compound, space group, system, lab value, theory, remark, highest zone-center phonon frequency [cm-1]
TiTa2Si2, P4/mbm, -, -, PET-MAD-S 1.6 (machine-learned potential), without LO-TO splitting, 473
TiGeO4, Cmmm, -0.75% uniaxial strain along [001], -, DFT-PBEsol, without LO-TO splitting, 810
TiSeHI, R3m, -, -, r²SCAN+D3(BJ), without LO-TO splitting, 893
tetragonal AgAuGe₂Sr, "I-4m2, tetragonal", -, -, DFT (r2SCAN), without LO-TO splitting, 217
Ba2CdO3, Immm, -, -, DFT-PBEsol, without LO-TO splitting, 478
LiBa4CuC2O10, I-42m, -, -, DFT-PBEsol, without LO-TO splitting, 1443
Cd2Hg2ZnSe5, Cm, on the lattice of Cd2Hg2ZnS5, -, DFT (r2SCAN), without LO-TO splitting, 261
antiperovskite Ca₃OSn, -, "+2.25% biaxial strain parallel to (110), zero out-of-plane strain", -, PET-OMat-S+D3(BJ) (machine-learned potential), without LO-TO splitting, 284
CdP2, Pna21, -1.5% uniaxial strain along [010], "unstrained CdP2 (P43212): highest zone-centre phonon = 465.7 cm⁻¹ (single crystal, infrared reflectance)", DFT-PBEsol, without LO-TO splitting, 461
PtTe2, P-3m1, -, -, PBEsol+SOC, without LO-TO splitting, 169
monoclinic AgO₆Sb₃, "P2/m, monoclinic", constrained to the AgBi₃O₆ lattice, -, DFT-PBEsol, without LO-TO splitting, 524
trigonal AsIn₄P₂Sb, "P3m1, trigonal", -, -, DFT (LDA), without LO-TO splitting, 319